DFT results

## Mn2Rh3Sb (P-3m1)
PBEsol+DMFT results
largest persistent d-electron local moment in the paramagnet: 3.955 μB
maximum equal-time d-shell moment: 4.052 μB

## GaB5P6 (P3m1), biaxial ε∥ = +1.5%, (10-10) plane
MS-B86bl results
density of states N(E) averaged over approximately EF ± 0.4 eV: 0.072 states/eV per atom

## CS2 (P42/mnm)
r²SCAN+rVV10+SOC results
remark: doubtful
mh* (harmonic average over directions): 1.173 m_0

## MgZn3Hg2Te6 (C2)
DFT-HSE06 results
unit cell dimension a: 6.304 Å
b lattice parameter: 19.10 Å
lattice parameter c: 6.325 Å
calculated density: 6.049 g/cm³
average distance from each atom to its closest neighbor: 2.706 Å
angle β between the conventional lattice vectors a and c: 90.02 °

## MgTi3Pt4 (R-3m)
DFT-PBEsol results
lowest optical phonon frequency at Γ (imaginary shown as negative): -25.86 1/cm

## MoW2Se3Te3 (P3m1)
r²SCAN+rVV10 results
cell volume per atom: 23.3 A^3/atom

## MnCu4ZnInGa (P4/mmm)
WC results
remark: doubtful: it includes the strain energy of another functional's geometry
enthalpy of formation: -0.02 eV atom⁻¹

## Au7AgCuSn3 (Imm2), ε_[010] = +2.4%, uniaxial
DFT-r2SCAN results
density of states N(E) averaged over approximately EF ± 0.4 eV: 0.296 states/eV per atom
elastic strain energy: 1.377 meV atom⁻¹
σ (uniaxial, tension positive): 0.972 GPa

## PdNi3GeSi3 (R3), ε_[11-20] = -2%, uniaxial
SevenNet-0 (machine-learned potential) results
cell volume per atom: 12.5 A^3/atom

## Mg2SnSiN4 (I-42m), under 3 GPa pressure
DFT-HSE06 results
relative volume variation: -1.701 %

## Pb5SnS5Se (P3m1)
DFT-PBEsol results
unit cell dimension a: 4.175 Å
lattice parameter c: 20.48 Å
calculated density: 7.487 g/cm³
average distance from each atom to its closest neighbor: 2.930 Å

## Cd5SeTe4 (I-4m2)
WC results
remark: doubtful: it includes the strain energy of another functional's geometry
enthalpy of formation: -0.39 eV atom⁻¹

## MgLaLuO4 (Aem2), under 4 GPa pressure
SCAN results
remark: doubtful
mh* (harmonic average over directions): 1.836 m_0

## Ga2Se3 (Pnma)
DFT-HSE06 results
E_onset (α = 10 μm⁻¹): 3.208 eV
R(589 nm): 22.13 %
real refractive index (589 nm): 2.777
k at 589 nm: 0.001
real refractive index (193 nm): 2.618
k at 193 nm: 1.919
experimental value: Ga2Se3 (F-43m): refractive index 2.7 (Wemple-DiDomenico fit to the index from reflectance below the gap)

## HfZrTi2Nb4Ge4 (Amm2), ε_[100] = +1%, uniaxial
DFT-r2SCAN results
calculated E_gap: 0.00 eV

## CeSF (P63/mmc)
DFT (LDA) results
net spin moment: 0.32 Bohr magnetons per atom

## Sc2VAsO8 (Amm2), biaxial ε∥ = +2.25%, (001) plane
DFT-PBEsol results
cell volume per atom: 13.2 A^3/atom

## PbLa2Nb2O9 (I4/mmm), in the unit cell of BaLa2Nb2O9
DFT-PBEsol results
effective mass of electrons: 0.44 m_0

## Au4CdHgBr8 (Amm2), in the unit cell of Ag4CdHgBr8
DFT-HSE06 results
calculated E_gap: 2.03 eV

## CuTa2O6 (P-421m)
DFT-HSE06 results
maximum local spin moment: 0.799 μB

## MgVI4 (C2/m), two-up, one-down spin sequence
r²SCAN+D3(BJ) results
maximum local spin moment: 2.548 μB
energy relative to the ferromagnetically initialized solution: 2.453 meV per V atom

## YTaBi2O8 (Immm)
DFT-HSE06 results
remark: doubtful: it includes the strain energy of another functional's geometry
enthalpy of formation: -2.04 eV atom⁻¹

## BaSP2O8 (C2/m)
DFT-HSE06 results
enthalpy of formation: -1.95 eV atom⁻¹

## Ta2Ir5Co (Amm2)
DFT-r2SCAN results
remark: doubtful: it includes the strain energy of another functional's geometry
enthalpy of formation: -0.61 eV atom⁻¹